Formula & Symmetry & Method & Result & experiment \\
\hline
A15 Nb$_3$Ir & - & rVV10 & a 5.205 Å & a = 5.139 Å (A15) \\
CuF & F-43m & optB86b-vdW & a 4.821 Å & - \\
α-bismuth trioxide & No. 14 & DFT (PBE) & a 5.932 Å; unit cell dimension b 8.364 Å; c-axis length 7.574 Å; unit cell parameter beta 112.69 ° & a = 5.849, b = 8.164, c = 7.504 Å (alpha, monoclinic, 300 K, synchrotron powder XRD, on the paper's own axes) \\
YAB (yttrium aluminum borate) & - & rVV10 & a 9.374 Å; c-axis length 7.310 Å & a = 9.288, c = 7.226 Å (huntite) \\
Cr$_5$Si$_3$ & No. 140 & BLYP & a 9.175 Å; c-axis length 4.648 Å & a = 9.16, c = 4.64 Å (tetragonal) \\
LiF & Fm-3m & vdW-DF2 & a 4.074 Å & a = 4.02 Å (sodium chloride structure, 298 K) \\
Cs$_3$Nb$_2$AsSe$_{11}$ & No. 9 & BLYP & a 16.297 Å; unit cell dimension b 15.073 Å; c-axis length 10.853 Å; unit cell parameter beta 96.25 ° & - \\
half-Heusler TiNiSb & - & HSEsol & a 5.862 Å & a = 5.878 Å (diffraction) \\
tantalum(IV) chloride (TaCl$_4$) & No. 12 & MS2 & a 12.613 Å; unit cell dimension b 6.755 Å; c-axis length 8.530 Å; unit cell parameter beta 130.82 ° & a = 11.898, b = 6.775, c = 8.145 Å (diffraction cell quoted from ICSD 402406, on the paper's own axes) \\
B2 ZrRu & Pm-3m & HSE06 hybrid DFT & a 3.249 Å & a = 3.25 Å (CsCl type) \\
dilithium hexafluorozirconate (Li$_2$ZrF$_6$) & No. 162 & optB86b-vdW & a 4.987 Å; c-axis length 4.662 Å & a = 4.98, c = 4.66 Å \\
tetragonal lead(II) tungstate & - & r2SCAN meta-GGA & a 5.485 Å; c-axis length 12.037 Å & a = 5.462, c = 12.048 Å (PbWO4-I, scheelite type) \\
Y2Mo4O15 & P21/c & r2SCAN0 & a 6.791 Å; unit cell dimension b 9.551 Å; c-axis length 10.546 Å; unit cell parameter beta 105.28 ° & a = 6.811, b = 9.583, c = 10.512 Å (monoclinic, single crystal, 293 K, single-crystal X-ray diffraction, on the paper's own axes) \\
orthorhombic YFO & - & vdW-DF2 & a 5.750 Å; unit cell dimension b 7.776 Å; c-axis length 5.381 Å & a = 5.591, b = 7.605, c = 5.283 Å (orthorhombic perovskite, 300 K, Pnma setting, powder XRD, on the paper's own axes) \\
RbSn2Br5 & I4/mcm & vdW-DF3-opt2 & a 8.325 Å; c-axis length 14.427 Å & a = 8.433, c = 14.735 Å (tetragonal, (NH4)Pb2Br5 type, 295 K, neutron powder diffraction) \\
SCOC (Sr$_2$CuO$_2$Cl$_2$) & No. 139 & r2SCAN meta-GGA & a 3.959 Å; c-axis length 15.792 Å & a = 3.972, c = 15.613 Å (K2NiF4-type body-centred tetragonal, 300 K, neutron diffraction) \\